Calculated properties

Crystal & Symmetry & Case & Functional & Remark & Result & lab value \\
\hline
tetragonal Nb$_{6}$WPt intermetallic & I4/mmm, #139 & neutral antisite Pt on the W sublattice, 32 atoms per supercell & PBEsol & - & N(E) within ~0.4 eV of E$_{F}$ 0.831 states/eV per atom & - \\
trigonal HfZr$_{3}$Sn$_{2}$N$_{2}$ (hafnium zirconium tin nitride) & P3m1, #156 & neutral antisite Zr on the Hf sublattice, 32 atoms per supercell & OFR2 & doubtful & N(E) within ~0.4 eV of E$_{F}$ 0.477 states/eV per atom & - \\
monoclinic Co$_{2}$SnGe (cobalt tin germanide) & P2$_{1}$/c, #14 & - & HISS & - & N(E) within ~0.4 eV of E$_{F}$ 0.398 states/eV per atom & - \\
triclinic Ti$_{2}$Sn$_{2}$SSe$_{7}$ & P1, #1 & neutral vacancy on the Sn sublattice (next to 6 Se), 36 atoms per supercell & mBEEF & doubtful: the average over energy may be far from the value at the Fermi level itself, and can even change the other way & N(E) within ~0.4 eV of E$_{F}$ 0.187 states/eV per atom & - \\
tetragonal W$_{4}$Ag intermetallic & I4/m, #87 & Pd on the Ag site, 1/5 substitution & HISS & - & N(E) within ~0.4 eV of E$_{F}$ 0.533 states/eV per atom & - \\
monoclinic CaY$_{2}$HfAs$_{4}$ (calcium yttrium hafnium arsenide) & P2/m, #10 & - & AM05 & - & N(E) within ~0.4 eV of E$_{F}$ 0.171 states/eV per atom & - \\
tetragonal Ag$_{2}$Cu$_{3}$ intermetallic & P4$_{2}$/m, #84 & - & HISS & - & N(E) within ~0.4 eV of E$_{F}$ 0.225 states/eV per atom & - \\
rhombohedral Mg$_{3}$ZrCu$_{4}$ intermetallic & R$\bar{3}$m, #166 & Mo on the Zr site, 1/4 substitution & r²SCAN & - & N(E) within ~0.4 eV of E$_{F}$ 0.418 states/eV per atom & - \\
rhombohedral SnGe (tin germanide) & R$\bar{3}$m, #166 & Si on the Sn site (next to 4 Ge), 1/16 substitution & PBEsol & - & N(E) within ~0.4 eV of E$_{F}$ 0.137 states/eV per atom & - \\
tetragonal Sr$_{2}$ScIr$_{4}$Ge$_{3}$ (strontium scandium iridium germanide) & P$\bar{4}$m2, #115 & - & r2SCAN+D3(BJ)-ATM & - & N(E) within ~0.4 eV of E$_{F}$ 0.432 states/eV per atom & - \\
LaRu2GeP & I4mm & - & rev-vdW-DF2 & - & N(E) within ~0.4 eV of E$_{F}$ 0.413 states/eV per atom & - \\
monoclinic CaMgCu intermetallic & P2$_{1}$/c, #14 & - & r²SCAN & - & N(E) within ~0.4 eV of E$_{F}$ 0.534 states/eV per atom & - \\
tetragonal MoPt$_{2}$Cu intermetallic & P4/mmm, #123 & Nb on the Mo site, 1/8 substitution & r²SCAN & - & N(E) within ~0.4 eV of E$_{F}$ 0.575 states/eV per atom & - \\
rhombohedral Zr$_{4}$CuC$_{2}$N & R$\bar{3}$m, #166 & neutral vacancy on the Cu sublattice, 32 atoms per supercell & PBEsol & - & N(E) within ~0.4 eV of E$_{F}$ 0.548 states/eV per atom & - \\
Cu3Al4 & R-3m & - & HISS & - & N(E) within ~0.4 eV of E$_{F}$ 0.249 states/eV per atom & - \\
tetragonal Fe$_{2}$PtB$_{2}$ (iron platinum boride) & P4/mbm, #127 & - & r2SCAN+SOC & - & N(E) within ~0.4 eV of E$_{F}$ 0.591 states/eV per atom; largest local spin magnetic moment μ$_{spin}$ 2.710 μ_B; maximum magnitude of the site-projected orbital moment 0.047 μ_B & - \\
cubic Fr$_{2}$CuF$_{6}$ (francium copper fluoride) & Fm$\bar{3}$m, #225 & neutral native F interstitial, 36 atoms per supercell & PBEsol & doubtful: the cells may differ in a second way, such as a distortion that only some of them made, so their differences needn't come from the stated change & N(E) within ~0.4 eV of E$_{F}$ 0.365 states/eV per atom & - \\
Ti3Rh4Au & R-3m & neutral Au vacancy, 32-atom cell & HSE12s & - & N(E) within ~0.4 eV of E$_{F}$ 0.469 states/eV per atom & - \\
rhombohedral Rh$_{2}$ZnSn$_{4}$ intermetallic & R$\bar{3}$m, #166 & neutral native Sn interstitial, 28 atoms per supercell & r²SCAN & - & N(E) within ~0.4 eV of E$_{F}$ 0.372 states/eV per atom & - \\
Ti5Co3 & P63/mcm & neutral O interstitial, 32-atom cell & SOGGA & - & N(E) within ~0.4 eV of E$_{F}$ 1.141 states/eV per atom & - \\
tetragonal MnFeNi$_{6}$ intermetallic & P4/mmm, #123 & - & r²SCAN & - & N(E) within ~0.4 eV of E$_{F}$ 0.503 states/eV per atom; spin polarisation near the Fermi level -39.79 %; largest local spin magnetic moment μ$_{spin}$ 3.655 μ_B & - \\
cubic ScTaFe$_{4}$ intermetallic & F$\bar{4}$3m, #216 & - & SOGGA & - & N(E) within ~0.4 eV of E$_{F}$ 0.877 states/eV per atom; spin polarisation near the Fermi level -6.28 %; largest local spin magnetic moment μ$_{spin}$ 1.884 μ_B & ScTaFe4 (alloy, P63/mmc): ordered moment 0.32 μB (for Fe, 1.5 K, neutron powder diffraction) \\
L21 NbCo$_{2}$Al & - & Ir on the Co site, 1/16 substitution & r²SCAN & - & N(E) within ~0.4 eV of E$_{F}$ 0.223 states/eV per atom; spin polarisation near the Fermi level 94.08 %; cell spin magnetic moment 16 μ_B; largest local spin magnetic moment μ$_{spin}$ 1.281 μ_B & - \\
monoclinic Nb$_{6}$C$_{5}$ & - & Pb on the Nb site (site 2 of 2), 1/18 substitution & PBEsol & - & N(E) within ~0.4 eV of E$_{F}$ 0.353 states/eV per atom & - \\
orthorhombic YZrZn intermetallic & Cmcm, #63 & Hf on the Zr site, 1/12 substitution & AM05 & - & N(E) within ~0.4 eV of E$_{F}$ 0.870 states/eV per atom & - \\
rhombohedral BaSr$_{3}$Pd$_{2}$Au intermetallic & R3m, #160 & - & PBEsol & - & N(E) within ~0.4 eV of E$_{F}$ 0.597 states/eV per atom; mixing energy relative to Sr$_{4}$Pd$_{2}$Au and Ba$_{4}$Pd$_{2}$Au in the R$\bar{3}$m structure 7.601 meV atom⁻¹ & - \\
TiNbMo2 & P4/mmm & Fe substituting for Mo, 1 in 16 & AM05 & - & N(E) within ~0.4 eV of E$_{F}$ 1.120 states/eV per atom & - \\
tetragonal CrNi$_{3}$ intermetallic & P4/mmm, #123 & neutral vacancy on the Ni sublattice (next to 12 Ni), 36 atoms per supercell & r²SCAN & - & N(E) within ~0.4 eV of E$_{F}$ 1.419 states/eV per atom & - \\
trigonal Sc$_{3}$Si$_{5}$ (scandium silicide) & P31m, #157 & Ge on the Si site (6-fold site), 1/15 substitution & HSE06 & - & N(E) within ~0.4 eV of E$_{F}$ 0.312 states/eV per atom & - \\
cubic NbWMo$_{2}$ intermetallic & F$\bar{4}$3m, #216 & Ti on the W site, 1/8 substitution & BEEF-vdW & - & N(E) within ~0.4 eV of E$_{F}$ 0.562 states/eV per atom & - \\
tetragonal Cu$_{2}$PSe$_{4}$ & I$\bar{4}$2m, #121 & - & PBEsol & - & N(E) within ~0.4 eV of E$_{F}$ 0.599 states/eV per atom & - \\
tetragonal Ti$_{2}$Rh intermetallic & I4/mmm, #139 & Mg on the Rh site, 1/9 substitution & SG4 & - & N(E) within ~0.4 eV of E$_{F}$ 0.672 states/eV per atom & - \\